Computed values

Calculations on Cu2ThN2 (P-3) (at 6 GPa) with r²SCAN yield an a-axis length of 6.536 angstrom, a c-axis lattice parameter of 5.284 angstrom, a D_calc of 9.865 g/cc, an average distance from each atom to its closest neighbor of 2.050 angstrom and a mean distance d_avg of the 2 nearest atoms from the Cu site of 1.953 angstrom.
Calculations on Rb2GeS3 (C2/m) (+3% biaxial strain in the (001) plane) with GGA-PBEsol yield an a-axis length of 13.84 angstrom, a b-axis length of 7.036 angstrom, a c-axis lattice parameter of 9.637 angstrom, a D_calc of 3.002 g/cc, an average distance from each atom to its closest neighbor of 2.574 angstrom and a minimum first-shell coordination distance d_min of Ge of 2.173 angstrom.
With r²SCAN, we obtain for YScAlN₃ (yttrium scandium aluminum nitride) (Amm2) an a-axis length of 4.522 angstrom, a b-axis length of 4.564 angstrom, a c-axis lattice parameter of 14.02 angstrom, a D_calc of 4.658 g/cc, an average distance from each atom to its closest neighbor of 2.126 angstrom and a minimum first-shell coordination distance d_min of Al of 1.901 angstrom.
Calculations on marcasite-type RuP₂ with GGA-PBEsol yield an a-axis length of 5.102 angstrom, a b-axis length of 5.869 angstrom, a c-axis lattice parameter of 2.862 angstrom, a D_calc of 6.318 g/cc, an average distance from each atom to its closest neighbor of 2.270 angstrom and a minimum first-shell coordination distance d_min of Ru of 2.334 angstrom. When it is measured, a = 5.117, b = 5.891, c = 2.871 Å (diffraction, on the paper's own axes) and the density is 6.26 g/cm³ (loellingite, 298 K).
With GGA-PBE, we obtain for Ba2SnTiO6 (P4/mmm) (+3% biaxial strain in the (001) plane) an a-axis length of 5.977 angstrom, a c-axis lattice parameter of 4.047 angstrom, a D_calc of 6.170 g/cc, an average distance from each atom to its closest neighbor of 2.216 angstrom, a minimum first-shell coordination distance d_min of Ti of 2.024 angstrom and a distance from Ti to its farthest first-shell neighbor of 2.054 angstrom.
With r²SCAN, we obtain for Zr₂N (zirconium nitride) (P4₂/mnm) (at a pressure of 4 GPa) (remark: doubtful: two programs disagree under PBEsol) an a-axis length of 5.377 angstrom and a c-axis lattice parameter of 3.284 angstrom.
Calculations on PtNiCu2 (R3m) (+1% biaxial strain in the (10-10) plane) with GGA-PBEsol yield an a-axis length of 2.613 angstrom, a c-axis lattice parameter of 25.02 angstrom, a D_calc of 12.71 g/cc, an average distance from each atom to its closest neighbor of 2.523 angstrom, a minimum first-shell coordination distance d_min of Cu of 2.480 angstrom and a distance from Cu to its farthest first-shell neighbor of 2.672 angstrom.
Calculations on intermetallic AgCuAu₂Sn₂ (Immm) (-1.5% [001] uniaxial strain) with GGA-PBE yield an a-axis length of 4.090 angstrom, a b-axis length of 4.293 angstrom, a c-axis lattice parameter of 13.57 angstrom, a D_calc of 11.19 g/cc, an average distance from each atom to its closest neighbor of 2.771 angstrom and a minimum first-shell coordination distance d_min of Sn of 2.760 angstrom.